Computed values

Crystal	Space group	Case	Functional	B0 [GPa]	experimental value
magnesium metagermanate ilmenite	-	-	r2SCAN	188	bulk modulus = 187 GPa (ilmenite structure, isothermal, pressure derivative assumed 4, static compression)
Au1 Ga1 Mg1	P6_3/mmc	-	PBE	73	-
MgNiSi	Ama2	no spin	r2SCAN	132	-
cryolite-type Na3YBr6	P21/c	-	PBE	14	-
germanium telluride	Cmc2_1	-	r²SCAN+rVV10	26	GeTe (R3m): bulk modulus = 36.7 GPa (resonant ultrasound spectroscopy at room temperature)
Nb2 Os1	I4/mmm	-	r2SCAN	247	-
Hg1 Pd6 Zn1	P4/mmm	-	r2SCAN	161	-
anatase-type zirconia	-	-	r2SCAN	185	ZrO2 (P21/c): bulk modulus = 187 GPa (single crystal, average of single-crystal elastic constants from Brillouin scattering)